DFT results

When YCuGa in C2/m (on the lattice of YAgGa) is calculated with r²SCAN, the density of states within about 0.2 eV of the Fermi level is 0.470 states/eV per atom, the shear modulus (Hill average) is 37.37 GPa, the Young's modulus (Hill average) is 90.35 GPa, the Poisson's ratio (Hill average) is 0.209, the longitudinal speed of sound in a polycrystal is 4.166 km/s and the transverse speed of sound in a polycrystal is 2.527 km/s. We ran GGA-PBEsol on BaHgGe in P6_3/mmc, no. 194 (on the lattice of BaHgSn) (remark: doubtful) and found that its density of states within about 0.2 eV of the Fermi level is 0.139 states/eV per atom. When LiMgLa2Rh2Si4 in C222, no. 21 is calculated with HSE, the density of states within about 0.2 eV of the Fermi level is 0.462 states/eV per atom. When FeRu5Si4 in P4/mmm, no. 123 is calculated with r²SCAN (remark: not the ground state; doubtful), the density of states within about 0.2 eV of the Fermi level is 0.214 states/eV per atom. When LaRhP in I41md is calculated with r²SCAN, the density of states within about 0.2 eV of the Fermi level is 0.525 states/eV per atom. We ran LDA on IrNi6Au in P4/mmm, no. 123 and found that its density of states within about 0.2 eV of the Fermi level is 1.753 states/eV per atom, its spin polarisation near the Fermi level is -17.16 % and its largest spin moment on one atom is 0.404 μB. We ran MVS on TiReSe4 in P2/m, no. 10 (on the lattice of TiMnSe4) and found that its density of states within about 0.2 eV of the Fermi level is 0.500 states/eV per atom. We ran r²SCAN on Pd6Cd in R-3, no. 148 and found that its density of states within about 0.2 eV of the Fermi level is 0.962 states/eV per atom. When PSe2 in R-3m, no. 166 is calculated with r²SCAN+D3(BJ), the density of states within about 0.2 eV of the Fermi level is 0.437 states/eV per atom. When Ta3W4 in I4/mmm, no. 139 is calculated with mBEEF, the density of states within about 0.2 eV of the Fermi level is 0.574 states/eV per atom. We ran vdW-DF-cx on face-centered cubic Ni (+1.5% uniaxial strain along [111], other dimensions held) and found that its density of states within about 0.2 eV of the Fermi level is 1.727 states/eV per atom, its mean Fermi velocity is 2.776 10⁵ m/s, its spin polarisation near the Fermi level is -80.18 %, its largest spin moment on one atom is 0.629 μB, its energy relative to the unstrained cell is 3.622 meV/atom and its uniaxial stress, positive in tension is 6.811 GPa. Measurements on unstrained Ni (Fm-3m) find an ordered moment of 0.62 μB (for Ni, neutron scattering). We ran HSE on Pt4Cd3Al in I4/mmm, no. 139 and found that its density of states within about 0.2 eV of the Fermi level is 0.199 states/eV per atom, its shear modulus (Hill average) is 58.14 GPa, its Young's modulus (Hill average) is 155.9 GPa, its elastic constant C11 is 214.5 GPa, its elastic constant C12 is 134.2 GPa and its elastic constant C13 is 137.1 GPa. When WPd2NiGe2 in P-4m2 (at 3 GPa) is calculated with WC, the density of states within about 0.2 eV of the Fermi level is 1.007 states/eV per atom. When ZrSi2 in Cmcm (at 10 GPa) is calculated with rSCAN, the density of states within about 0.2 eV of the Fermi level is 0.187 states/eV per atom. We ran GGA-PBEsol on RhNiAgIn3 in Amm2, no. 38 (+2% biaxial strain in the (001) plane) and found that its density of states within about 0.2 eV of the Fermi level is 0.444 states/eV per atom and its mean in-plane stress, positive in tension is 3.408 GPa. When Co3Pd in Pmmn, no. 59 is calculated with AM05, the density of states within about 0.2 eV of the Fermi level is 0.759 states/eV per atom, the spin polarisation near the Fermi level is -60.68 % and the largest spin moment on one atom is 1.774 μB.